First-principles data

DFT (PBE) predicts that InSbTe₃ [Immm] (under 4 GPa pressure) has a lattice constant a of 4.294 Å, a lattice constant b of 6.133 Å, a lattice constant c of 22.45 Å, a density of 6.959 g/cm³ and a mean distance to the nearest neighbour of 3.021 Å.
r2SCAN meta-GGA predicts that Pb2MoO5 [C2/m] has a mean distance from the Mo site to its 4 nearest neighbours of 1.774 Å.
DFT (PBEsol) predicts that L21-TiNi₂Al has a density of states within about 0.2 eV of the Fermi level of 0.855 states/eV per atom and a mean Fermi velocity of 3.068 10⁵ m/s.
GW (G0W0@PBE) gives Sc3AlN4 [P-43m] (-0.75% uniaxial strain along [110]) a theoretical band gap of 3.5 eV.
DFT (PBE) gives HfGeSi4N8 [Pm] a lowest optical phonon at the zone centre (negative if imaginary) of 73.80 cm⁻¹, a mean electronic relative permittivity of 4.957 and a long-wavelength refractive index (mean over directions) of 2.226.
DFT (PBEsol) gives a sheet of BiTeCl (-0.8% uniaxial strain along a shortest lattice vector) a lowest optical phonon at the zone centre (negative if imaginary) of 96.96 cm⁻¹.
DFT (PBE) predicts that VPtSi [P-62m] (remark: not the ground state) has a volume of 14 Å³/atom.
Experimentally, CuTaO3 (R-3c) has a band gap of 2.23 eV (powder, diffuse reflectance). PBEsol+U gives CuTaO₃ [R-3c] a theoretical band gap of 1.2 eV.
DFT (PBE) predicts that CoCuIn₃ [P3m1] has a formation energy of 0.0 eV/atom.
MACE-MPA-0 (machine-learned potential) gives InGa2As3 [R3] a formation energy of -0.3 eV/atom.
DFT-LDA predicts that Fe₄CoPd₂Ni [R3m] has a density of states within about 0.2 eV of the Fermi level of 1.102 states/eV per atom, a spin polarisation near the Fermi level of -66.12 % and a largest spin moment on one atom of 2.823 μB.
PBE+U gives Sr₂CoAlO₅ [Ima2] a largest spin moment on one atom of 2.940 μB.
DFT (PBEsol) predicts that Ca₂TiGeP₄ [I-4] has a density of 3.005 g/cm³, a mean distance to the nearest neighbour of 2.471 Å, a lattice constant a of 6.791 Å, a lattice constant c of 7.778 Å and a mean distance from the P site to its 2 nearest neighbours of 2.337 Å.
MACE-MPA-0 (machine-learned potential) gives Zn2SiGeAs4 [Pc] a shear modulus (Hill average) of 29.62 GPa, a Young's modulus (Hill average) of 77.80 GPa, a Poisson's ratio (Hill average) of 0.313, a longitudinal speed of sound in a polycrystal of 4.769 km/s, a transverse speed of sound in a polycrystal of 2.486 km/s and an elastic Debye temperature of 291.2 K.
DFT (PBEsol) gives a sheet of WSSe (remark: doubtful) an electron affinity of 3.3 eV.
DFT (PBE) predicts that MnCo2Ni [Pmm2] has a density of states within about 0.2 eV of the Fermi level of 1.490 states/eV per atom, a mean Fermi velocity of 1.854 10⁵ m/s, a spin polarisation near the Fermi level of 13.15 % and a largest spin moment on one atom of 2.441 μB.
PET-OMat-S+D3(BJ) (machine-learned potential) predicts that Bi₂OSe₂ [P4/nmm] has a shear modulus (Hill average) of 23.44 GPa, a Young's modulus (Hill average) of 62.83 GPa, an elastic constant C11 of 120.7 GPa, an elastic constant C12 of 75.03 GPa, an elastic constant C13 of 38.78 GPa and an elastic constant C33 of 77.07 GPa.
In the lab, PbSnS2 (Pnma) shows an optical gap of 1.05 eV. DFT (PBE) predicts that PbSnS₂ [P4/mmm] has a theoretical band gap of 0.0 eV.
HSE06@PBE predicts that InGa₃Al₂N₆ [Cm] (biaxially strained by -0.75% in the (001) plane) has a theoretical band gap of 2.8 eV.
DFT (PBEsol) predicts that Cu2ZrP2 [P-3m1] has a formation energy of -0.7 eV/atom.
DFT (PBEsol) predicts that Cd₂STe [P3m1] (-0.5% [11-20] uniaxial strain) has a volume of 29 Å³/atom.
Experiment gives unstrained SrZrO3 (Pnma) a volume of 13.79 Å³/atom (diffraction). DFT (PBE) predicts that cubic strontium zirconate (biaxially strained by +1% in the (111) plane) has a volume of 15 Å³/atom.
MACE-MPA-0 (machine-learned potential) gives NaLiBa₆N₂ [P-6m2] a formation energy of -0.3 eV/atom.
SevenNet-l3i5 (machine-learned potential) gives Sn₂TiZrO₆ [P4/mmm] a formation energy of -2.2 eV/atom.